DFT results

PbO (P4/nmm) / HSE06, corrected for spin-orbit coupling / computed energy band gap: 2.54 eV; vs experiment: band gap = 1.9 eV (tetragonal, indirect)
Cu2MgSiS4 (Pmn21) / LDA / computed energy band gap: 1.83 eV; vs experiment: band gap = 3.2 eV (powder, UV/Vis/NIR diffuse reflectance)